Simulation summary

HSE06 predicts that O3-type NaCrS2 has a largest spin moment on one atom of 3.044 μB. When it is measured, the ordered moment is 3 μB (O3-type layered, rhombohedral, for Cr, quoted experimental value).

r2SCAN predicts that La4Pt3O10 (I4/mmm) (remark: doubtful) has a density of states within about 0.4 eV of the Fermi level of 0.131 states/eV per atom.

vdW-DF-C09 gives LiBiWO6 (Imma, No. 74) a calculated smallest direct gap of 1.524 eV.

PBE gives Ba2PbSnO6 (P4/mmm, No. 123) a formation energy of -1.91 eV per atom.

PBEsol predicts that a two-dimensional (2D) nanosheet of ReSeS (lattice parameters set to TaSeS values) (remark: doubtful) has a work function of 3.91 eV.

PET-OMat-S (machine-learned potential) predicts that CuCo5Te8 (F-43m, No. 216) has a bulk modulus of 73 GPa.

HSE06 predicts that CuSn2SbBr8 (P4mm, No. 99) (lattice parameters set to CuSn2SbCl8 values) has a calculated smallest direct gap of 1.693 eV.

r2SCAN+D3(BJ) gives 15R-ZnS (R3m, No. 160) a formation energy of -1.03 eV per atom. Experiment gives ZnS (phase not stated) a formation enthalpy of -48.5 kcal/mol (298 K).

PET-OMat-S (machine-learned potential) gives ordered NiGe0.25Si0.75 (R3, No. 146) a bulk modulus of 163 GPa.

PET-OMat-S (machine-learned potential) gives CaMn2Se3 (P-3m1) (remark: not the ground state) a bulk modulus of 59 GPa.

PBE gives ZrSi5N8 (I-4) (on the lattice of GeSi5N8) a calculated band gap of 3.50 eV.

PBE+U gives RbMnZrF7 (Cmcm, No. 63) a volume of 15.8 Å³ per atom. In experiments on RbMnZrF7 (P21/m), the volume is 15.07 Å³/atom (293 K, diffraction).

SevenNet-0 (machine-learned potential) gives Be12Mn (I4/mmm, No. 139) a volume of 8.1 Å³ per atom.

PBE gives FeMn (Pm-3m) (at 10 GPa) a density of states within about 0.2 eV of the Fermi level of 1.097 states/eV per atom, a mean Fermi velocity of 3.157 10⁵ m/s, a spin polarisation near the Fermi level of 52.51 % and a largest spin moment on one atom of 1.603 μB.

WC predicts that Sr2MnS4 (I4/mmm, No. 139) has a net magnetic moment of 0.46 μB per atom.

r2SCAN predicts that KBiO2 (R-3m, No. 166) (remark: doubtful) has a hole mass (harmonic mean over directions) of 2.057 m_e.